Computed values

formula  space group  system  functional  mean atomic volume [Å3/atom]  experimental value
MgSnN$_2$  P3m1  at 5 GPa  PET-OMAD-S (machine-learned potential)  13.5  -
AgInTe$_2$  R3m  -  rev-vdW-DF2  27.7  AgInTe2 (I-42d): volume = 33.02 Å³/atom (diffraction)
Hf$_3$SiO$_8$  Cmmm  ordered Pmmn structure  r²SCAN  11.2  -
GaAl$_4$Sb$_5$  Cm  -  MACE-MPA-0 (machine-learned potential)  29.9  -